Simulation summary

Calculations on orthorhombic PdTlSe (space group Pnma) with r2SCAN yield a ΔHf of -0.29 eV atom⁻¹.
Calculations on tetragonal CoLaGe (space group P4/nmm) with r2SCAN yield a ΔHf of -0.60 eV atom⁻¹.
Calculations on monoclinic CuC6N4H6 (space group P2_1/c) with r²SCAN+rVV10 yield a ΔHf of 0.04 eV atom⁻¹.
With r2SCAN, we obtain for orthorhombic InZnPd (space group Cmcm) a ΔHf of -0.45 eV atom⁻¹.
With HSE06+D3, we obtain for GeS2 (space group P42/nmc) a ΔHf of -0.38 eV atom⁻¹. Experimentally, GeS2 (P21/c) has a formation enthalpy of -125 kJ/mol (at 298 K, by fluorine bomb calorimetry).
Calculations on Pd7B3 (space group P63mc) with r2SCAN yield a ΔHf of -0.25 eV atom⁻¹.
Calculations on Zn2VO4 (space group P4122) with r2SCAN yield a ΔHf of -2.04 eV atom⁻¹.
With r²SCAN+rVV10, we obtain for orthorhombic VFeTe2 (space group Pmna) a ΔHf of -0.34 eV atom⁻¹.